Computed values

PBEsol run on CdZnSe₂ (P3m1) finished: theoretical smallest direct gap = 0.662 eV; vs measured: CdZnSe2 (alloy, F-43m): band gap = 2.1 eV (experimental value quoted from Adachi's 2009 compilation)
B3PW91 run on Ga3AlAs3P (Pm) finished: theoretical smallest direct gap = 2.083 eV